First-principles data

Within r2SCAN meta-GGA, ScIrAl (No. 62) is found to have an electric field gradient Vzz at Sc of 1.55 ×10²¹ V/m², an asymmetry parameter of the electric field gradient at Sc of 0.33, a Sc quadrupolar coupling constant CQ (absolute value) of 8.23 MHz, a highest pure quadrupole resonance frequency of scandium of 1.74 MHz, an electric field gradient Vzz at Al of -1.50 ×10²¹ V/m² and an asymmetry parameter of the electric field gradient at Al of 0.58.

Within r2SCAN meta-GGA, ZnAl2 (No. 164) is found to have an electric field gradient Vzz at Zn of -1.73 ×10²¹ V/m², an asymmetry parameter of the electric field gradient at Zn of 0.00, a Zn quadrupolar coupling constant CQ (absolute value) of 5.12 MHz, a highest pure quadrupole resonance frequency of zinc of 1.54 MHz, an electric field gradient Vzz at Al of 0.29 ×10²¹ V/m² and an asymmetry parameter of the electric field gradient at Al of 0.00.

BaHfSe3 (Cmcm) was studied in r2SCAN+rVV10, where its electric field gradient Vzz at Ba equals -5.20 ×10²¹ V/m², its asymmetry parameter of the electric field gradient at Ba equals 0.94, its Ba quadrupolar coupling constant CQ (absolute value) equals 29.7 MHz, its highest pure quadrupole resonance frequency of barium equals 16.9 MHz, its electric field gradient Vzz at Hf equals -8.68 ×10²¹ V/m² and its asymmetry parameter of the electric field gradient at Hf equals 0.63.

Within r2SCAN meta-GGA, Ca8Mg2Al (No. 44) is found to have an electric field gradient Vzz at Mg of -0.66 ×10²¹ V/m², an asymmetry parameter of the electric field gradient at Mg of 0.28, a Mg quadrupolar coupling constant CQ (absolute value) of 3.17 MHz, a highest pure quadrupole resonance frequency of magnesium of 0.937 MHz, an electric field gradient Vzz at Al of -1.35 ×10²¹ V/m² and an asymmetry parameter of the electric field gradient at Al of 0.07.

Within r2SCAN meta-GGA, rutile TiO2 (P42/mnm) is found to have an electric field gradient Vzz at Ti of -2.24 ×10²¹ V/m², an asymmetry parameter of the electric field gradient at Ti of 0.34, a Ti quadrupolar coupling constant CQ (absolute value) of 13.4 MHz, a highest pure quadrupole resonance frequency of titanium of 2.84 MHz, an electric field gradient Vzz at O of -2.60 ×10²¹ V/m² and an asymmetry parameter of the electric field gradient at O of 0.93. As measured, TiO2 (P42/mnm) has a field gradient asymmetry of 0.19 (for Ti, at room temperature, by nuclear magnetic resonance, on a powder) and a quadrupole coupling of 13.8 MHz (for Ti, for ⁴⁹Ti, at room temperature, by nuclear magnetic resonance, on a powder).

Within r2SCAN+rVV10, RhPtSb6 (C2/m) is found to have an electric field gradient Vzz at Rh of -2.16 ×10²¹ V/m² and an asymmetry parameter of the electric field gradient at Rh of 0.28.

Hf2Zr4C3Sb3 (No. 15) was studied in r2SCAN meta-GGA, where its electric field gradient Vzz at Hf equals 6.96 ×10²¹ V/m², its asymmetry parameter of the electric field gradient at Hf equals 0.06, its Hf quadrupolar coupling constant CQ (absolute value) equals 568 MHz and its highest pure quadrupole resonance frequency of hafnium equals 122 MHz.

Within r2SCAN meta-GGA, Y3Cu2Au4 (No. 12) is found to have an electric field gradient Vzz at Cu of 7.43 ×10²¹ V/m², an asymmetry parameter of the electric field gradient at Cu of 0.06, a Cu quadrupolar coupling constant CQ (absolute value) of 39.5 MHz and a highest pure quadrupole resonance frequency of copper of 19.8 MHz.

Within r2SCAN meta-GGA, ScNi6Ge6 (No. 71) is found to have an electric field gradient Vzz at Sc of -2.53 ×10²¹ V/m², an asymmetry parameter of the electric field gradient at Sc of 0.06, a Sc quadrupolar coupling constant CQ (absolute value) of 13.5 MHz and a highest pure quadrupole resonance frequency of scandium of 2.89 MHz.

Within r2SCAN meta-GGA, RbIF4 (No. 15) is found to have an electric field gradient Vzz at Rb of -2.83 ×10²¹ V/m², an asymmetry parameter of the electric field gradient at Rb of 0.46, a Rb quadrupolar coupling constant CQ (absolute value) of 9.15 MHz, a highest pure quadrupole resonance frequency of rubidium of 4.73 MHz, an electric field gradient Vzz at I of -221 ×10²¹ V/m² and an asymmetry parameter of the electric field gradient at I of 0.02.

C13H15F5OZn (No. 2) was studied in r2SCAN+rVV10, where its electric field gradient Vzz at Zn equals 17.8 ×10²¹ V/m², its asymmetry parameter of the electric field gradient at Zn equals 0.85, its Zn quadrupolar coupling constant CQ (absolute value) equals 52.6 MHz, its highest pure quadrupole resonance frequency of zinc equals 14.2 MHz, its electric field gradient Vzz at O equals 13.8 ×10²¹ V/m² and its asymmetry parameter of the electric field gradient at O equals 0.66.

Within r2SCAN meta-GGA, ZrTiAl (No. 63) is found to have an electric field gradient Vzz at Zr of -0.66 ×10²¹ V/m², an asymmetry parameter of the electric field gradient at Zr of 0.13, a Zr quadrupolar coupling constant CQ (absolute value) of 2.79 MHz, a highest pure quadrupole resonance frequency of zirconium of 0.834 MHz, an electric field gradient Vzz at Ti of 1.34 ×10²¹ V/m² and an asymmetry parameter of the electric field gradient at Ti of 0.32.

Within r2SCAN meta-GGA, LiDyGe (No. 189) is found to have an electric field gradient Vzz at Li of 0.05 ×10²¹ V/m², an asymmetry parameter of the electric field gradient at Li of 0.22, a Li quadrupolar coupling constant CQ (absolute value) of 0.046 MHz and a highest pure quadrupole resonance frequency of lithium of 0.023 MHz.

Within r2SCAN+U, KNaCuP2O7 (No. 14) is found to have an electric field gradient Vzz at K of -1.28 ×10²¹ V/m², an asymmetry parameter of the electric field gradient at K of 0.61, a K quadrupolar coupling constant CQ (absolute value) of 1.86 MHz, a highest pure quadrupole resonance frequency of potassium of 0.989 MHz, an electric field gradient Vzz at Na of 0.57 ×10²¹ V/m² and an asymmetry parameter of the electric field gradient at Na of 0.41.

Within r2SCAN meta-GGA, CaMg4Ir (Pmma) is found to have an electric field gradient Vzz at Ca of 2.26 ×10²¹ V/m², an asymmetry parameter of the electric field gradient at Ca of 0.78, a Ca quadrupolar coupling constant CQ (absolute value) of 2.23 MHz and a highest pure quadrupole resonance frequency of calcium of 0.447 MHz.

Within r2SCAN meta-GGA, CsRbTiF6 (No. 149) is found to have an electric field gradient Vzz at F of 4.71 ×10²¹ V/m² and an asymmetry parameter of the electric field gradient at F of 0.15.

Rb2SiCl5F (No. 107) was studied in r2SCAN+rVV10, where its electric field gradient Vzz at Rb equals 2.04 ×10²¹ V/m², its asymmetry parameter of the electric field gradient at Rb equals 0.13, its Rb quadrupolar coupling constant CQ (absolute value) equals 6.58 MHz, its highest pure quadrupole resonance frequency of rubidium equals 3.30 MHz, its electric field gradient Vzz at Si equals -2.51 ×10²¹ V/m² and its asymmetry parameter of the electric field gradient at Si equals 0.00.

Within r2SCAN+rVV10, CsYMnSe3 (No. 63) is found to have an electric field gradient Vzz at Mn of -3.29 ×10²¹ V/m², an asymmetry parameter of the electric field gradient at Mn of 0.20, a Mn quadrupolar coupling constant CQ (absolute value) of 26.3 MHz and a highest pure quadrupole resonance frequency of manganese of 7.82 MHz.

ordered Ba0.5Ca0.5Pd (No. 38) was studied in r2SCAN meta-GGA, where its electric field gradient Vzz at Ba equals 1.62 ×10²¹ V/m², its asymmetry parameter of the electric field gradient at Ba equals 0.94, its Ba quadrupolar coupling constant CQ (absolute value) equals 9.22 MHz, its highest pure quadrupole resonance frequency of barium equals 5.25 MHz, its electric field gradient Vzz at Ca equals -1.70 ×10²¹ V/m² and its asymmetry parameter of the electric field gradient at Ca equals 0.51.

SrHfZr2N4 (No. 160) was studied in r2SCAN meta-GGA, where its electric field gradient Vzz at Sr equals -13.2 ×10²¹ V/m², its asymmetry parameter of the electric field gradient at Sr equals 0.00, its Sr quadrupolar coupling constant CQ (absolute value) equals 97.3 MHz, its highest pure quadrupole resonance frequency of strontium equals 16.2 MHz, its electric field gradient Vzz at Hf equals 7.66 ×10²¹ V/m² and its asymmetry parameter of the electric field gradient at Hf equals 0.00.

FrRb2SiF7 (P4/mbm) was studied in r2SCAN meta-GGA, where its electric field gradient Vzz at Fr equals -11.4 ×10²¹ V/m², its asymmetry parameter of the electric field gradient at Fr equals 0.00, its electric field gradient Vzz at Rb equals -0.97 ×10²¹ V/m², its asymmetry parameter of the electric field gradient at Rb equals 0.60, its Rb quadrupolar coupling constant CQ (absolute value) equals 3.12 MHz and its highest pure quadrupole resonance frequency of rubidium equals 1.65 MHz.

Within r2SCAN+rVV10, LiNO2·H2O (No. 14) is found to have an electric field gradient Vzz at Li of 0.077 ×10²¹ V/m², an asymmetry parameter of the electric field gradient at Li of 0.18, a Li quadrupolar coupling constant CQ (absolute value) of 0.075 MHz, a highest pure quadrupole resonance frequency of lithium of 0.037 MHz, an electric field gradient Vzz at N of -11.4 ×10²¹ V/m² and an asymmetry parameter of the electric field gradient at N of 0.31.

Na3YPa2Te6 (No. 12) was studied in r2SCAN+rVV10, where its electric field gradient Vzz at Y equals -0.32 ×10²¹ V/m² and its asymmetry parameter of the electric field gradient at Y equals 0.04.

Within r2SCAN+rVV10, Lu2CCl2 (No. 166) is found to have an electric field gradient Vzz at Cl of 0.74 ×10²¹ V/m², an asymmetry parameter of the electric field gradient at Cl of 0.00, a Cl quadrupolar coupling constant CQ (absolute value) of 1.47 MHz and a highest pure quadrupole resonance frequency of chlorine of 0.735 MHz.

Within r2SCAN meta-GGA, FeNiRh2 (No. 119) is found to have an electric field gradient Vzz at Fe of -0.70 ×10²¹ V/m², an asymmetry parameter of the electric field gradient at Fe of 0.00, an electric field gradient Vzz at Ni of 1.77 ×10²¹ V/m², an asymmetry parameter of the electric field gradient at Ni of 0.00, a Ni quadrupolar coupling constant CQ (absolute value) of 6.93 MHz and a highest pure quadrupole resonance frequency of nickel of 3.47 MHz.

Within r2SCAN meta-GGA, Y3Ni6Ge2 (Im-3m) is found to have an electric field gradient Vzz at Y of 4.36 ×10²¹ V/m², an asymmetry parameter of the electric field gradient at Y of 0.00, an electric field gradient Vzz at Ni of 2.38 ×10²¹ V/m², an asymmetry parameter of the electric field gradient at Ni of 0.03, a Ni quadrupolar coupling constant CQ (absolute value) of 9.33 MHz and a highest pure quadrupole resonance frequency of nickel of 4.66 MHz.

Within r2SCAN+rVV10, Tl3CrSe3 (P21/m) is found to have an electric field gradient Vzz at Cr of -1.03 ×10²¹ V/m², an asymmetry parameter of the electric field gradient at Cr of 0.83, a Cr quadrupolar coupling constant CQ (absolute value) of 3.75 MHz and a highest pure quadrupole resonance frequency of chromium of 2.08 MHz.

C15H12CdN4O4 (No. 2) was studied in r2SCAN+rVV10, where its electric field gradient Vzz at Cd equals 7.71 ×10²¹ V/m² and its asymmetry parameter of the electric field gradient at Cd equals 0.82.

ScMoO2 (No. 15) was studied in r2SCAN+U, where its electric field gradient Vzz at Sc equals 3.60 ×10²¹ V/m², its asymmetry parameter of the electric field gradient at Sc equals 0.17, its Sc quadrupolar coupling constant CQ (absolute value) equals 19.1 MHz, its highest pure quadrupole resonance frequency of scandium equals 4.09 MHz, its electric field gradient Vzz at Mo equals -17.4 ×10²¹ V/m² and its asymmetry parameter of the electric field gradient at Mo equals 0.08.

Within r2SCAN meta-GGA, Ti2NiRu (P4/mmm) is found to have an electric field gradient Vzz at Ti of 0.52 ×10²¹ V/m², an asymmetry parameter of the electric field gradient at Ti of 0.00, a Ti quadrupolar coupling constant CQ (absolute value) of 3.13 MHz, a highest pure quadrupole resonance frequency of titanium of 0.670 MHz, an electric field gradient Vzz at Ni of 1.54 ×10²¹ V/m² and an asymmetry parameter of the electric field gradient at Ni of 0.00.

MnCoP6 (No. 12) was studied in r2SCAN meta-GGA, where its electric field gradient Vzz at Mn equals 3.83 ×10²¹ V/m², its asymmetry parameter of the electric field gradient at Mn equals 0.33, its Mn quadrupolar coupling constant CQ (absolute value) equals 30.5 MHz, its highest pure quadrupole resonance frequency of manganese equals 8.97 MHz, its electric field gradient Vzz at Co equals -2.23 ×10²¹ V/m² and its asymmetry parameter of the electric field gradient at Co equals 0.17.

Within r2SCAN meta-GGA, Mg4PtAg2 (No. 166) is found to have an electric field gradient Vzz at Ag of -2.37 ×10²¹ V/m² and an asymmetry parameter of the electric field gradient at Ag of 0.00.